MgLaAgSi2 [I-4m2] was studied in TPSS, where its volume equals 20 A^3/atom. Within HSE06+D3, POBr3 [Aem2] is found to have a volume of 33 A^3/atom. Experimentally, POBr3 (Pnma) has a volume of 29.13 Å³/atom (diffraction). Within MACE-MPA-0 (machine-learned potential), IrCoSi [P4/nmm, no. 129] is found to have a volume of 12 A^3/atom. ZrS₅ [Cmcm, no. 63] was studied in rev-vdW-DF2, where its volume equals 22 A^3/atom. Within rVV10, C₈H₂₀Cl₄Se₂Sn [P2₁/c, no. 14] (at p = 0.5 GPa) is found to have a volume of 11 A^3/atom. In experiments on C8H20Cl4Se2Sn (P21/c) at ambient pressure, the volume is 11.92 Å³/atom (120 K, diffraction). Within PBEsol, LiNaPb₂Cl₆ [R3, no. 146] (R3 ordering, 38% unlike pairs) is found to have a volume of 26 A^3/atom. Within PBEsol, Ta₅NbMo₆ [Immm, no. 71] (ε_biax = -3% in the (100) plane) is found to have a volume of 16 A^3/atom. InGa₂AlSb₄ [Fmm2, no. 42] was studied in SevenNet-l3i5+D3(BJ) (machine-learned potential), where its volume equals 30 A^3/atom.